{"formula": "InPt2La2", "sg": "P4/mbm", "xc": "AM05", "N(E) within ~0.4 eV of EF [states/eV per atom]": 0.635}
{"formula": "Ni12FeMn3", "sg": "Cmmm", "case": "V_Ni (q = 0) defect (site 4 of 5), 32-atom host supercell", "xc": "r2SCAN meta-GGA", "N(E) within ~0.4 eV of EF [states/eV per atom]": 0.617, "near-EF spin polarization [%]": -40.43, "total magnetic moment per cell [Bohr magnetons]": 43.62, "highest spin magnetic moment among all atomic sites [Bohr magnetons]": 3.712}
{"formula": "Cu3AgPt", "sg": "I4mm", "case": "V_Cu (q = 0) defect (next to 9 Cu and 4 Pt), 45-atom supercell, referenced to the pure elements", "xc": "HSE06 hybrid DFT", "remark": "doubtful: it includes the strain energy of another functional's geometry", "formation enthalpy [eV]": 1.04}
{"formula": "SnCuBa", "sg": "P-6m2", "case": "Sn_i (q = 0) defect, 24-atom supercell, referenced to the pure elements", "xc": "r2SCAN meta-GGA", "formation enthalpy [eV]": 0.08}
{"formula": "NiCsC2N2Br", "sg": "I4/mmm", "xc": "r2SCAN meta-GGA", "total magnetic moment per atom [μB/atom]": 0.14}
{"formula": "AlInS2(1 0 0) slab", "sg": "C2", "case": "20.0 Å thick", "xc": "DFT (PBEsol)", "conduction band minimum below the vacuum level [eV]": 3.46}
{"formula": "CuNiYSi2", "sg": "I-4m2", "xc": "r2SCAN meta-GGA", "N(E) within ~0.2 eV of EF [states/eV per atom]": 0.366}
{"formula": "KBH4 (potassium tetrahydroborate)", "sg": "P42/nmc", "case": "(0 0 1) facet, 9.8 Å thick", "xc": "TASK", "ionisation energy [eV]": 7.10}
{"formula": "Pt5W(1 0 0) slab", "sg": "Cmmm", "case": "3.9 Å thick", "xc": "HISS", "WF [eV]": 5.50}
{"formula": "Ca2Ir2GaAl", "sg": "C2/c", "case": "(001) surface, 4.2 Å film", "xc": "BLYP", "remark": "doubtful", "N(E) within ~0.2 eV of EF [states/eV per atom]": 0.416}
{"formula": "ilmenite-type sodium manganese trichloride", "xc": "r²SCAN+rVV10", "mean atomic volume [Å3/atom]": 22.7, "experiment": "volume = 23.36 Å³/atom (diffraction)"}
{"formula": "Au2BaSi(1 1 0) slab", "sg": "I41/amd", "case": "5.6 Å thick", "xc": "DFT (PBEsol)", "WF [eV]": 3.82}
{"formula": "Zr3HfCN3(1 1 0) slab", "sg": "P4mm", "case": "6.9 Å thick", "xc": "r2SCAN meta-GGA", "N(E) within ~0.2 eV of EF [states/eV per atom]": 0.216}
{"formula": "Sc2ZrCoCu2Al3", "sg": "Amm2", "case": "(010) surface, 22.6 Å film", "xc": "DFT (PBEsol)", "WF [eV]": 3.41}
{"formula": "Nb2LiKO6", "sg": "R3", "xc": "rMGGAC", "remark": "doubtful", "electron effective mass [m_e]": 2.23}
{"formula": "Hg2Zn2Cd2S5Te", "sg": "P1", "xc": "r2SCAN meta-GGA", "electron effective mass [m_e]": 0.12}